DFT results

When CsTmO2 in R-3m is calculated with OFR2, the volume is 17.7 Å³/atom.
We ran GGA-PBEsol on orthorhombic Pt3 Ta2 Zn3 in Pmm2 (1:1 superlattice) and found that its volume is 15.1 Å³/atom.
We ran r²SCAN on orthorhombic ordered Ta₀.₅Nb₀.₅N in Pmm2 (2:2 superlattice) and found that its volume is 11.4 Å³/atom.
We ran HSE on orthorhombic Cs1 K1 N4 Nb1 V1 in Pmm2 (2:2 superlattice) and found that its volume is 19.4 Å³/atom.
We ran r²SCAN on CaPbP2 in I-42d and found that its volume is 29.3 Å³/atom.
When orthorhombic ordered Mo₀.₅W₀.₅Cr₅ in Pmma (2:2 superlattice) is calculated with GGA-PBEsol, the volume is 11.9 Å³/atom.
When HfGe2 (Cmcm) is measured, the volume is 18.03 Å³/atom (diffraction). When ZrSi2-type hafnium digermanide is calculated with r²SCAN, the volume is 17.7 Å³/atom.
When rhombohedral Cs1 Lu1 Te2 in R3̄m is calculated with GGA-PBEsol, the volume is 36.6 Å³/atom.
We ran r²SCAN on Zr6PtPd in Pm-3 and found that its volume is 20.3 Å³/atom.
We ran r²SCAN on LaOH in F-43m and found that its volume is 15.2 Å³/atom.
We ran r²SCAN+D3(BJ) on trigonal Ga4 S2 Se1 Te1 in P3m1 (3:3 superlattice) and found that its volume is 24.4 Å³/atom.
We ran PET-OMat-S (machine-learned potential) on orthorhombic Co1 Fe1 Ga1 Mn1 in Pmm2 (2:2 superlattice) and found that its volume is 11.9 Å³/atom.
When hexagonal Au2 Ba1 Si2 Sr1 in P6̄m2 (4:4 superlattice) is calculated with r²SCAN, the volume is 25.8 Å³/atom.
When tetragonal Cd2 Fe1 Ni1 Zn4 in P4/mmm is calculated with GGA-PBEsol, the volume is 14.3 Å³/atom.
We ran GGA-PBEsol on orthorhombic Hf2 Si4 Ta1 W4 Zr1 in Aem2 (2:2 superlattice) and found that its volume is 15.7 Å³/atom.
We ran EAM (force field) on monoclinic ordered NiZr₀.₅Ti₀.₅ in Pm (1:1 superlattice) (remark: doubtful: it relaxed to a cell whose proportions differ from the given one's by over 8%) and found that its volume is 14.9 Å³/atom.